Within SCAN, ScP₂S₄Br (P4/mmm) is found to have a DOS within ~0.2 eV of EF of 0.264 states/eV per atom.
Within r²SCAN, ordered InSe₀.₇₅S₀.₂₅ (Pm-3m) (+1.5% [111] uniaxial strain) is found to have a DOS within ~0.2 eV of EF of 0.477 states/eV per atom, a total energy per atom referenced to zero strain of 0.535 meV/atom and an axial stress under uniaxial loading (tensile positive) of 0.573 GPa.
δ-WN (P-6m2) (-1.6% equibiaxial strain in (0001)) was studied in GGA-PBEsol, where its DOS within ~0.2 eV of EF equals 0.495 states/eV per atom, its Fermi-surface average of vF equals 7.442 10⁵ m/s, its total energy per atom referenced to zero strain equals 12.71 meV/atom and its mean in-plane stress σ∥ (positive = tensile) equals -12.49 GPa.
Within rev-vdW-DF2, TaPt2Te6 (C2/m) (at 1.5 GPa) is found to have a DOS within ~0.2 eV of EF of 0.512 states/eV per atom.
Within PW91, fcc Rh is found to have a DOS within ~0.2 eV of EF of 1.361 states/eV per atom and a Fermi-surface average of vF of 5.895 10⁵ m/s.
A sheet of TiSnS4 (-1.5% biaxial strain in its plane) was studied in GGA-PBE, where its DOS within ~0.2 eV of EF equals 0.130 states/eV per atom, its total energy per atom referenced to zero strain equals 4.484 meV/atom and its avg. in-plane σ2D (tension > 0) equals -1.304 N/m.
Within GGA-PBE, VMoC₂ (P4/mmm) (+0.75% equibiaxial strain in (110)) is found to have a DOS within ~0.2 eV of EF of 0.586 states/eV per atom, a Fermi-surface average of vF of 5.148 10⁵ m/s, a total energy per atom referenced to zero strain of 2.436 meV/atom and a mean in-plane stress σ∥ (positive = tensile) of 5.312 GPa.
Within GGA-PBEsol, SnSi₂ (P6/mmm) is found to have a DOS within ~0.2 eV of EF of 0.549 states/eV per atom, a Fermi-surface average of vF of 10.99 10⁵ m/s and a ΔE relative to Cm of 214.6 meV/atom.
Within rSCAN, Fe₃Co₃Pt₂ (Pmmm) (+0.75% [100] uniaxial strain) is found to have a DOS within ~0.2 eV of EF of 0.721 states/eV per atom, a spin polarisation of the electronic states near the Fermi level of -62.49 % and a highest spin moment of any atom of 3.050 μB.
Pt₃Al₄ (C2/m) was studied in AM05, where its DOS within ~0.2 eV of EF equals 0.213 states/eV per atom.
AuCu3-type ScIn₃ was studied in revPBE, where its DOS within ~0.2 eV of EF equals 0.525 states/eV per atom and its Fermi-surface average of vF equals 5.718 10⁵ m/s.
Within LDA, cubic perovskite PbMoO₃ (external pressure of 2 GPa) is found to have a DOS within ~0.2 eV of EF of 0.384 states/eV per atom.
Cs (Im-3m) (-0.8% uniaxial strain along [001]) was studied in optB88-vdW, where its DOS within ~0.2 eV of EF equals 1.308 states/eV per atom and its Fermi-surface average of vF equals 5.440 10⁵ m/s.
ScZrCo₂In (Cmmm) was studied in r²SCAN, where its DOS within ~0.2 eV of EF equals 0.955 states/eV per atom.
Within GGA-PBE, ScY (R-3m) (cell parameters taken from CeY) (remark: doubtful) is found to have a DOS within ~0.2 eV of EF of 2.023 states/eV per atom.
Within GGA-PBE, AgAuCu₃Al₅ (Cm) (-1% equibiaxial strain in (100)) is found to have a DOS within ~0.2 eV of EF of 0.224 states/eV per atom, a total energy per atom referenced to zero strain of 1.923 meV/atom and a mean in-plane stress σ∥ (positive = tensile) of -1.945 GPa.
When CrN (Fm-3m) is measured, the ordered moment is 2.4 μB (for Cr, in the orthorhombic phase below the Néel point, by neutron diffraction). Within r²SCAN, rock-salt CrN (Fm-3m) (remark: not the ground state) is found to have a DOS within ~0.2 eV of EF of 0.298 states/eV per atom, a Fermi-surface average of vF of 2.767 10⁵ m/s, a spin polarisation of the electronic states near the Fermi level of 72.98 % and a highest spin moment of any atom of 2.871 μB.
MgAgZn2 (Fm-3m) was studied in LDA, where its DOS within ~0.2 eV of EF equals 0.245 states/eV per atom and its Fermi-surface average of vF equals 12.65 10⁵ m/s.
Within AM05, InSbPAs (Pmm2) (remark: doubtful) is found to have a DOS within ~0.2 eV of EF of 0.259 states/eV per atom and a Fermi-surface average of vF of 5.957 10⁵ m/s.
Within GGA-PBE, Ti₂CdPb (Pmmm) (biaxially strained by +1.5% in the (001) plane, cell otherwise fixed) is found to have a DOS within ~0.2 eV of EF of 0.894 states/eV per atom, a Fermi-surface average of vF of 3.010 10⁵ m/s, a total energy per atom referenced to zero strain of 5.563 meV/atom and a mean in-plane stress σ∥ (positive = tensile) of 2.888 GPa.
Within rev-vdW-DF2, FeCoSeTe (Pmm2) (-0.75% equibiaxial strain in (001)) is found to have a DOS within ~0.2 eV of EF of 0.575 states/eV per atom, a Fermi-surface average of vF of 3.114 10⁵ m/s, a total energy per atom referenced to zero strain of 1.173 meV/atom and a mean in-plane stress σ∥ (positive = tensile) of -1.078 GPa.
Within PBE+rVV10L, Ga-I (+3.6% equibiaxial strain in (100)) is found to have a DOS within ~0.2 eV of EF of 0.228 states/eV per atom, a total energy per atom referenced to zero strain of 10.07 meV/atom and a mean in-plane stress σ∥ (positive = tensile) of 2.403 GPa.
ZrPtAs₂Cl₂ (P2/m) (external pressure of 1.5 GPa) was studied in r²SCAN+D3(BJ), where its DOS within ~0.2 eV of EF equals 0.328 states/eV per atom.
MgCu2-type SrAl₂ was studied in r²SCAN, where its DOS within ~0.2 eV of EF equals 0.436 states/eV per atom.